Calculated properties

Formula, Space group, Case, Method, Remark, Result, measured
tetragonal InCaSe2, "P4/mmm, tetragonal", -, PBEsol, -, heat of formation -1.23 eV atom⁻¹, -
tetragonal MgCaRb2As2, "P-4m2, tetragonal", -, PBEsol, -, average volume per atom 30.9 A^3/atom, -
orthorhombic Mn3FeB2, "Fmm2, orthorhombic", -, HSE06, -, N(E) within ~0.2 eV of EF 0.485 states/eV per atom, -
YZn2Al, R-3m, -, PET-MAD-S 1.6 (machine-learned potential), -, heat of formation -0.41 eV atom⁻¹, -
orthorhombic strontium stannate, "Cmcm, orthorhombic", -, r2SCAN, -, calculated electronic band gap 3.13 eV, SrSnO3 (Pnma): band gap = 3.93 eV
monoclinic ordered Zr0.5Ti0.5Te2, "P2/m, monoclinic", -, BEEF-vdW, -, average volume per atom 30.2 A^3/atom, -
monoclinic Ta5Ti, "C2/m, monoclinic", -, r2SCAN, without LO-TO splitting, highest Γ-point phonon frequency 188 cm^-1, -
orthorhombic Pt3Ti5, "Cmmm, orthorhombic", -, BEEF-vdW, -, heat of formation -0.66 eV atom⁻¹, -
tetragonal Al2Zn2La, "P4/mmm, tetragonal", on the lattice of SrZn2Al2, PBEsol, -, calculated electronic band gap 0.00 eV, -
2H-SnS2, P-3m1, +1.6% uniaxial strain along [11-20], PBEsol on HSE06 bands with spin–orbit coupling, -, "one-third of the trace of the electron mobility tensor at 300 K 73.00 cm²/Vs; electron mobility μe in the loading direction at T = 300 K 116.1 cm²/Vs; electron mobility μe at 300 K averaged over directions normal to the stress axis 51.44 cm²/Vs; μp at 300 K (isotropic average) 10.56 cm²/Vs; longitudinal hole mobility μh (along the stress, T = 300 K) 3.319 cm²/Vs; 300 K mobility of holes averaged over directions perpendicular to the stress 14.19 cm²/Vs", "unstrained SnS2 (P-3m1): electron mobility = 51.5 cm²/(V s) (295 K, Hall mobility, highest value in a review's table)"
trigonal AlGaNSb, "P3m1, trigonal", -, r2SCAN, -, N(E) within ~0.2 eV of EF 0.252 states/eV per atom, -
trigonal SnHf3S8, "P-3m1, trigonal", -, HSE06+D3(BJ), -, calculated electronic band gap 0.63 eV, -
trigonal ordered In0.25Al0.75N, "P3m1, trigonal", -, PBEsol, -, average volume per atom 11.6 A^3/atom, -
BaMgS2, Cmcm, -, r2SCAN, -, lowest optical phonon frequency at Γ (imaginary shown as negative) -35.56 cm^-1, -
tetragonal Mg4Co2Fe, "I4/mmm, tetragonal", on the lattice of FeCo2Al4, PBEsol+SOC, -, calculated electronic band gap 0.00 eV, -
Cu3TaSe2Te2, Cmm2, -, rMS-RPBEl, doubtful: it includes the strain energy of another functional's geometry, heat of formation -0.35 eV atom⁻¹, -
YCu2Sn, Fm-3m, -, PBEsol, -, bulk modulus B0 100 GPa, -
orthorhombic ZnSr2O3, "Immm, orthorhombic", -, r2SCAN+D3(BJ), -, CBM effective mass 0.36 m_e, -
tetragonal Ca2LiPSe, "P4/mmm, tetragonal", "-4.5% biaxial strain in the (001) plane, other dimensions held", LAK, -, E_strained − E_unstrained 52.58 meV/atom; avg. in-plane stress (+ = tension) -7.737 GPa, -
cubic PdErSb, "F-43m, cubic", -, PBEsol, -, average volume per atom 23.0 A^3/atom, -
rhombohedral ordered Mg0.5Cd0.5O, "R3m, rhombohedral", at 4 GPa, evGW@r2SCAN, -, calculated electronic band gap 2.80 eV, -
InAl2NAs2, P3m1, -1% biaxial strain in the (0001) plane, r2SCAN, without LO-TO splitting, highest Γ-point phonon frequency 695 cm^-1, -
GaAlS3, R32, -, LDA, -, average volume per atom 17.2 A^3/atom, -
B2 AuMg, Pm-3m, +0.75% biaxial strain in the (001) plane, HSE06, "doubtful: the k-mesh, or the interpolation on it, may be too coarse; without LO-TO splitting", highest Γ-point phonon frequency 194 cm^-1, -
GaBNAs, P3m1, -, PET-OMat-S (machine-learned potential), -, highest phonon frequency at q = 0 for the cell used in the calculation 854.5 cm^-1, -
trigonal ordered CGe0.5Si4.5, "P3m1, trigonal", -, OFR2, -, average volume per atom 16.9 A^3/atom, -
Na2CdI4, Cmmm, -, r2SCAN+D3(BJ)-ATM, -, average ε∞ 3.669; zero-frequency electronic refractive index (directional average) 1.915, -
rhombohedral ordered Mg0.5Zn0.5O, "R3m, rhombohedral", -, PBEsol, without LO-TO splitting, highest Γ-point phonon frequency 542 cm^-1, -
YScS2, P4/mmm, -, LDA, -, bulk modulus B0 112 GPa, -
trigonal CdPb2SSe2, "P-3m1, trigonal", -, TPSSh, -, average volume per atom 26.3 A^3/atom, -
rhombohedral IrLiSe2, "R-3m, rhombohedral", -, r2SCAN+D3(BJ), doubtful, static k value 27.8, -
hexagonal Zr4SiC2S, "P-6m2, hexagonal", -, PET-OMat-S (machine-learned potential), -, heat of formation -1.10 eV atom⁻¹, -